DFT results

| Compound | Symmetry | System | Functional | Remark | Result | expt. |
|---|---|---|---|---|---|---|
| ZrAg | P-3m1, #164 | - | DFT (PBEsol) | - | atomic volume 19 Å³ per atom | ZrAg (P4/nmm): volume = 19.85 Å³/atom (diffraction) |
| AlIn$_{5}$As$_{6}$ | R3, #146 | - | r2SCAN meta-GGA | - | hole effective mass m$_{h}$* harmonically averaged over directions 0.105 mₑ | - |
| CuPSe | Pmn2$_{1}$, #31 | - | DFT (PBEsol) | - | atomic volume 17 Å³ per atom | - |
| Al$_{9}$MoNb$_{2}$ | Fmmm, #69 | - | PET-OMat-S (machine-learned potential) | - | Debye temperature from elastic wave velocities 588.6 K | - |
| Al$_{7}$P$_{2}$As$_{2}$Sb$_{3}$ | R3m, #160 | - | TASK | - | CBM effective mass 0.35 mₑ | - |
| FeMn$_{3}$Co$_{4}$ | Im-3m, #229 | - | r2SCAN meta-GGA | - | DOS within ~0.4 eV of E$_{F}$ 0.689 states/eV per atom; spin polarisation in the vicinity of the Fermi level 48.33 %; maximum zone-centre vibrational frequency of the computational cell 321.0 cm^-1; largest atomic spin magnetic moment 3.072 μ_B; ΔE$_{mix}$ vs. Pm-3m CoFe and Pm-3m CoMn -11.14 meV/atom | - |
| AlCo$_{2}$FeC | P4/mmm, #123 | -1% (100) biaxial strain | HSE06 hybrid DFT | - | calculated electronic band gap 0.0 eV | - |
| Sn5PbTe6 | P-31m | - | PET-OMat-S (machine-learned potential) | - | K$_{0}$ 35 GPa | - |
| GaZr$_{2}$Sb$_{3}$ | P-4m2, #115 | - | HISS | without LO-TO splitting | highest phonon wavenumber at q = 0 (without LO–TO splitting) 210 cm^-1 | - |
| Sr4S3Se | Pm-3m | - | DFT (PBEsol) | - | static ε$_{r}$ 12 | - |
| MnGaSn | I4mm | on the lattice of MnAlSn | DFT-LDA | doubtful: the gap is so narrow that the bands may be crossed or inverted | calculated E$_{g}$ (direct) 0.309 eV | - |
| ordered MgS$_{0.6}$Te$_{0.4}$ | I-4m2, #119 | - | DFT-LDA | - | heat of formation -1.2 eV/atom | - |